We ran PET-OMAD-S (machine-learned potential) on monoclinic tantalum vanadium molybdenum phosphide (Ta2VMoP4) (Pm) (+2% uniaxial strain along [010], other dimensions held) and found that its E_strain is 4.426 meV per atom and its uniaxial stress (tension positive) is 4.671 GPa. When monoclinic gold tin silicide (Au3Sn3Si) (Cm) is calculated with DFT (r2SCAN) (remark: doubtful: the result may have an error that comes from the set-up or the analysis), the lattice angle β of the conventional cell is 94.46 °. We ran GFN1-xTB (tight binding) on open-framework Si (Si24) (Cmcm) and found that its average volume per atom is 23.7 A^3/atom. As measured, Si (Fd-3m) has a volume of 20.02 Å³/atom (298 K, diffraction). We ran rigid-ion Morse (force field) on trigonal ordered Mg0.25Zn0.75O (P3m1) (+0.5% biaxial strain in the (11-20) plane) and found that its E_strain is 0.269 meV per atom and its average in-plane normal stress (+ tensile, − compressive) is 0.750 GPa. We ran DFT (LDA) on rock salt zinc telluride (Fm-3m) and found that its bulk elastic modulus is 69 GPa. Experimentally, ZnTe (F-43m) has a bulk modulus of 50 GPa. When trigonal NbSiC2 (P3m1) is calculated with PET-OMat-S (machine-learned potential), the elastic stiffness constant C44 is 9.40 GPa and the Voigt-Reuss-Hill Poisson ratio ν_VRH is 0.389. When trigonal ZrSi3C4 (P3m1) is calculated with SevenNet-0 (machine-learned potential), the bulk elastic modulus is 199 GPa. When In3Ga2P2As3 (R3m) (+1% biaxial strain in the (0001) plane) is calculated with hybrid DFT (HSE06), the computed E_gap is 0.62 eV. When In4Ga3AlN8 (Pm) (-2% biaxial strain in the (001) plane) is calculated with DFT (PBE), the hole conductivity effective mass (directional harmonic mean) is 0.228 m_e, the E_strain is 8.647 meV per atom and the average in-plane normal stress (+ tensile, − compressive) is -5.055 GPa. When triclinic In4P3Cl3 (P-1) is calculated with optB88-vdW (remark: doubtful: it includes the strain energy of another functional's geometry), the formation energy from the elements is -0.49 eV/atom. When monoclinic ordered PtGe0.5Si0.5 (P21) is calculated with rev-vdW-DF2 (remark: doubtful: it includes the strain energy of another functional's geometry), the formation energy from the elements is -0.39 eV/atom. When Co2GeS2Se (P21) is calculated with PET-OMat-S (machine-learned potential), the average volume per atom is 14.7 A^3/atom. We ran DFT (PBE) on rhombohedral lead metaantimonate (R-3m) (at 3 GPa) and found that its electron effective mass is 2.71 m_e. We ran DFT (PBEsol) on monoclinic Na3BN2 (P21/c) (+0.8% biaxial strain in the (100) plane) and found that its average volume per atom is 13.8 A^3/atom. Experimentally, unstrained Na3BN2 (P21/c) has a volume of 13.87 Å³/atom (diffraction). When RuPd2NiSi4 (Pm) is calculated with PET-OMat-S (machine-learned potential), the VRH shear modulus G is 74.88 GPa and the E_Hill is 194.9 GPa. When WZ aluminium arsenide is calculated with WC, the computed E_g^dir is 1.786 eV. In the lab, AlAs (zincblende, F-43m) shows a smallest direct gap of 3.0 eV. We ran DFT (LDA) on delta3-molybdenum mononitride (remark: doubtful: it includes the strain energy of another functional's geometry) and found that its formation energy from the elements is -1.05 eV/atom. Experiment gives MoN (phase not stated) a formation enthalpy of -70 kJ/mol. We ran DFT (PBE) on monoclinic ordered Sn0.25Si0.75O2 (C2) and found that its formation energy from the elements is -2.35 eV/atom. When rhombohedral ordered Mg0.5Zn0.5Se (R3m) is calculated with PET-OMAD-S (machine-learned potential), the lowest zone-center optical phonon frequency (negative if imaginary) is 49.06 1/cm. We ran DFT (r2SCAN) on Sr2MnO4 (I4/mmm) and found that its lattice constant a is 3.787 Å, its cell length c is 12.52 Å, its density ρ is 5.443 g/cm^3, its mean NN distance is 2.084 Å, its minimum first-shell distance around O is 1.894 Å and its longest O–neighbour distance in the first coordination sphere is 1.942 Å. In the lab, it shows a = 3.79, c = 12.43 Å (K2MgF4 type). When tetragonal titanium chromium nitride (TiCrN2) (P4/mmm) (+1.2% biaxial strain in the (110) plane) is calculated with DFT (PBEsol), the lattice constant a is 2.950 Å, the cell length c is 4.183 Å, the density ρ is 5.833 g/cm^3, the mean NN distance is 2.068 Å, the minimum first-shell distance around N is 2.068 Å and the longest N–neighbour distance in the first coordination sphere is 2.104 Å. We ran DFT (PBEsol) on orthorhombic indium gallium nitride (InGa2N3) (C222) and found that its lowest zone-center optical phonon frequency (negative if imaginary) is 121.4 1/cm. We ran DFT (LDA) on rhombohedral ordered Sc0.5In0.5N (R-3m) (remark: without LO-TO splitting) and found that its top zone-centre optical mode is 594 1/cm. We ran GFN1-xTB (tight binding) on orthorhombic intermetallic WNb6 (Fmmm) (-1.2% uniaxial strain along [100]) and found that its E_strain is 0.762 meV per atom and its uniaxial stress (tension positive) is -1.372 GPa. When orthorhombic tantalum tin sulfide (TaSnS4) (Cmmm) (at 3 GPa) is calculated with MACE-MPA-0 (machine-learned potential), the average volume per atom is 21.8 A^3/atom. We ran DFT (PBEsol) on hexagonal tantalum niobium nitride (TaNb2N3) (P-6m2) (+1.5% biaxial strain in the (0001) plane) and found that its N(E) within ~0.2 eV of E_F is 0.103 states/eV per atom, its E_strain is 11.29 meV per atom and its average in-plane normal stress (+ tensile, − compressive) is 11.19 GPa. We ran DFT (PBEsol) on monoclinic hafnium titanium nickel silicide (Hf2TiNiSi4) (Pm) and found that its N(E) within ~0.2 eV of E_F is 0.492 states/eV per atom. We ran CHGNet 0.3.0 (machine-learned potential) on beta-titanium and found that its average volume per atom is 17.5 A^3/atom. In experiments on Ti (Im-3m), the volume is 17.68 Å³/atom (298 K, diffraction). We ran DFT (PBE) on cubic Cd2MnSiO6 (Fm-3m) (remark: not the ground state) and found that its magnetic moment is 0.30 μB/atom. When CaIrO3-type gallium sesquioxide is calculated with HSE06@PBE, the computed E_g^dir is 3.122 eV. Measurements on Ga2O3 (β, C2/m) find a smallest direct gap of 4.9 eV (ARPES). We ran DFT (r2SCAN) on AgCuCoSn (F-43m) (at 5 GPa) and found that its N(E) within ~0.2 eV of E_F is 0.283 states/eV per atom, its average Fermi velocity is 7.883 10⁵ m/s and its spin polarization P close to the Fermi level is -11.78 %. We ran EAM (force field) on WNi (R-3m) (remark: doubtful: the cell is unstable against strain in DFT) and found that its VRH shear modulus G is 29.97 GPa, its E_Hill is 83.75 GPa, its elastic stiffness constant C11 is 220.5 GPa, its elastic stiffness constant C12 is 114.3 GPa, its elastic stiffness constant C13 is 80.48 GPa and its elastic stiffness constant C33 is 233.5 GPa.